LDA run on InHI (Immm) finished: average volume per atom = 26.0 Å3/atom
PBEsol run on Ag₂PbBr₄ (C2/m) finished: average volume per atom = 31.0 Å3/atom
r2SCAN run on WRu₃O₈ (Immm) finished: average volume per atom = 10.7 Å3/atom
LDA run on CSe₂ (Cmce) (remark: doubtful: it relaxed to a cell whose proportions differ from the given one's by over 8%) finished: average volume per atom = 24.1 Å3/atom
LDA run on B2 RuAl (Pm-3m), +1% biaxial strain in the (110) plane finished: average volume per atom = 13.1 Å3/atom; vs experimental value: unstrained RuAl (Pm-3m): volume = 13.39 Å³/atom (diffraction)
r2SCAN run on MgLu2GeO6 (R-3) finished: average volume per atom = 10.8 Å3/atom
PET-OMat-S (machine-learned potential) run on HfGeO₄ (Pmmm) finished: average volume per atom = 11.4 Å3/atom; vs experimental value: HfGeO4 (I41/a): volume = 10.34 Å³/atom (diffraction)
vdW-DF3-opt1 run on Ti₃In (I4/mmm) finished: average volume per atom = 17.5 Å3/atom
PBEsol run on ordered LaHg₀.₇₅Zn₀.₂₅ (P4/mmm), at 8 gigapascals finished: average volume per atom = 24.5 Å3/atom
TM run on CaB₂SiO₆ (R3̄) finished: average volume per atom = 9.5 Å3/atom
HSE06 run on RbKSe (Pnma) finished: average volume per atom = 36.6 Å3/atom
PET-MAD-S 1.6 (machine-learned potential) run on NaAg₂PoF (P4/mmm) finished: average volume per atom = 20.8 Å3/atom